Simulation summary

Y3In2Al2GaN8 (space group Cm)
functional: DFT-PBEsol
calculated energy band gap: 1.26 eV

ZrSe3 (space group P21/m)
functional: PBE+D3(BJ)
lattice parameter a: 5.346 Å
cell length b: 3.721 Å
lattice parameter c: 9.326 Å
calculated density: 5.925 g/cm^3
⟨d_NN⟩: 2.559 Å
angle β between the conventional lattice vectors a and c: 97.41 °
experimental value: a = 5.411, b = 3.749, c = 9.44 Å (on the paper's own axes)